Computed values

rutile-type silicon dioxide | DFT (LDA) | calculated electronic band gap 5.37 eV [measured: optical gap 8.75 eV (single crystal, 290 K, optical absorption threshold)]
SnZnSSe in P4/mmm | DFT-r2SCAN | near-Fermi-level density of states (DOS, window half-width ≈ 0.2 eV) 0.205 states/eV per atom | ⟨vF⟩ 8.710 10⁵ m/s
CrAu4 in I4/m, using the TiAu4 cell parameters | DFT-PBE | average nearest-neighbour interatomic distance 2.864 Å | average of the 12 shortest interatomic distances from the Cr site 2.896 Å
Cu7GeSi in P3m1 | WC | near-Fermi-level density of states (DOS, window half-width ≈ 0.2 eV) 0.252 states/eV per atom
Ta3VC4 in Pm-3m, using the Hf3VC4 cell parameters | WC (remark: doubtful) | net spin moment 0.00 Bohr magnetons per atom
Pb2HfTiO6 in Pmm2, -1% strain applied along the [010] axis | DFT-PBEsol | atomic volume 13.3 Å³/atom
silicon(IV) selenide in Ibam, +1.5% biaxial (100) strain at constant perpendicular cell length | HSE06@PBE | calculated minimum direct energy gap 2.797 eV
VPtS4 in P2/m | LAK | net spin moment 0.18 Bohr magnetons per atom
CdHgSSe in P3m1, +2% biaxial (0001) strain at constant perpendicular cell length | Stillinger-Weber (force field) (remark: without LO-TO splitting) | highest phonon wavenumber at q = 0 (without LO–TO splitting) 345 cm^-1
W2MoReSe8 in P3m1, [1-100] axis strained by +2%, remaining dimensions unchanged | PBE+D3(BJ) | average nearest-neighbour interatomic distance 2.529 Å | minimum first-shell distance around Se 2.514 Å | maximum distance from Se to its first-shell neighbors 2.549 Å
Pt2Ni2Ga3Al3 in Pm | RPBE | E_f -0.61 eV atom⁻¹
MnFe2Ni3 in Pmma, +0.75% strain applied along the [001] axis | PET-OMat-S (machine-learned potential) | E_strained − E_unstrained 0.208 meV per atom | applied uniaxial stress (σ > 0 for tension) 0.826 GPa
ordered CoGe0.25Si0.75 in R3, P = 7.5 GPa | B3LYP (remark: doubtful: the step to a band edge, which was taken from another method's bands, may not hold here) | calculated electronic band gap 0.58 eV
HfGeSi2O8 in I-4m2 | DFT-PBEsol | CBM effective mass 0.38 m_e
Bi2S2Se in P-3m1 | PBE+D3(BJ) (remark: doubtful: the gap is so narrow that the bands may be crossed or inverted) | calculated minimum direct energy gap 0.843 eV
Sb4Ga3P5As2 in R3m | DFT-PBEsol | atomic volume 26.2 Å³/atom
HoCoSi in Pnma | DFT-PBE | atomic volume 16.4 Å³/atom
Pb3S2Se in I4/mmm, +0.5% (001) biaxial strain | HSE06@PBE | calculated electronic band gap 0.57 eV
gallium(III) nitride in P6_3/mmc | GFN1-xTB (tight binding) | total energy per atom referenced to the wurtzite (B4) structure 429.5 meV per atom
Sr2NbZrO6 in P4/mmm, at 10 GPa | AM05 | near-Fermi-level density of states (DOS, window half-width ≈ 0.2 eV) 0.193 states/eV per atom
fluorite titania | PW91 (remark: doubtful: it includes the strain energy of another functional's geometry) | relative energy vs. the C2/m polymorph 307.1 meV per atom
ordered Mg0.75Zn0.25S in P4/mmm, P = 6 GPa | AM05 (remark: doubtful: it includes the strain energy of another functional's geometry) | ΔH relative to R-3m -0.22 meV per atom
ZrSi2O6 in C222, +4.5% (010) biaxial strain | DFT-PBE | maximum distance from O to its first-shell neighbors 1.659 Å | (010) out-of-plane strain -5.467 %
In2AlGaO6 in R3 | HSE06@PBE | calculated minimum direct energy gap 3.630 eV
AgO4I in I-42m, +0.5% (001) biaxial strain | vdW-DF-C09 (remark: without LO-TO splitting) | highest phonon wavenumber at q = 0 (without LO–TO splitting) 660 cm^-1
ordered Sn0.125Si0.875 in P3m1, -1% (0001) biaxial strain | DFT-PBEsol | atomic volume 21.3 Å³/atom
ScCu2InO4 in P-3m1, +1.5% (0001) biaxial strain | DFT-r2SCAN | E_strained − E_unstrained 3.611 meV per atom | mean in-plane stress σ∥ (positive = tensile) 3.112 GPa
Cd4SeTe3 in R3m, at 4 GPa | DFT-PBE | atomic volume 31.8 Å³/atom
Cd3Zn3STe5 in Cm, -1% (001) biaxial strain | DFT-PBEsol | CBM effective mass 0.08 m_e
calcium dichloride in Fm-3m | GW (G0W0@PBE) | calculated minimum direct energy gap 7.845 eV [measured: CaCl2 (Pnnm): band gap 10.5 eV (single crystal, XPS and quantum yield)]
CuPt-ordered InGaSb2 in R3m, -0.8% biaxial strain in the (0001) plane | PET-MAD-S 1.6 (machine-learned potential) | atomic volume 31.6 Å³/atom
Ni4GeSi in P-6m2 | DFT-PBE | near-Fermi-level density of states (DOS, window half-width ≈ 0.2 eV) 0.582 states/eV per atom